Simulation summary

We ran LDA on ReVTa in #74 and found that its density of electronic states g(E) within roughly 0.2 eV on either side of the Fermi level is 0.919 states/eV per atom.
When Cd₄PbS₅ in #139 is calculated with SCAN, the density of electronic states g(E) within roughly 0.2 eV on either side of the Fermi level is 0.062 states/eV per atom.
We ran WC on Ir₄SiGe₃ in #6 and found that its density of electronic states g(E) within roughly 0.2 eV on either side of the Fermi level is 0.522 states/eV per atom.
When C54 TiGe2 in Fddd (+3.6% shear strain between [010] and [001]) is calculated with r²SCAN, the density of electronic states g(E) within roughly 0.2 eV on either side of the Fermi level is 0.328 states/eV per atom.
We ran rev-vdW-DF2 on PtTaS₄ in #10 (using the TaPtSe₄ cell parameters) and found that its density of electronic states g(E) within roughly 0.2 eV on either side of the Fermi level is 0.528 states/eV per atom.
We ran WC on double perovskite MoCoBa₂O₆ and found that its density of electronic states g(E) within roughly 0.2 eV on either side of the Fermi level is 0.452 states/eV per atom, its DOS spin polarization near EF is -99.79 % and its largest local spin magnetic moment μ_spin is 2.612 μB. When it is measured, the ordered moment is 2 μB (for Co, 4 K, neutron diffraction).
When SiSn in #8 is calculated with PBE (remark: doubtful), the density of electronic states g(E) within roughly 0.2 eV on either side of the Fermi level is 0.052 states/eV per atom.
When Bi₂Au₄Na in #166 is calculated with PBEsol, the density of electronic states g(E) within roughly 0.2 eV on either side of the Fermi level is 0.281 states/eV per atom.
We ran PBE on PtRhRu₂ in #156 (uniaxially strained by -3.6% along [1-100]) (remark: doubtful: the k-mesh, or the interpolation on it, may be too coarse) and found that its density of electronic states g(E) within roughly 0.2 eV on either side of the Fermi level is 1.192 states/eV per atom.
We ran r²SCAN on GeScSbSe2Te2 in I-4m2 (-1.2% uniaxial strain along [001]) (remark: doubtful) and found that its density of electronic states g(E) within roughly 0.2 eV on either side of the Fermi level is 0.098 states/eV per atom.
When Au₂O₂Se in #139 is calculated with LDA (remark: doubtful), the density of electronic states g(E) within roughly 0.2 eV on either side of the Fermi level is 0.787 states/eV per atom.
We ran PW91 on AlIn₂NSb₂ in #156 (at 2 GPa) and found that its density of electronic states g(E) within roughly 0.2 eV on either side of the Fermi level is 0.203 states/eV per atom.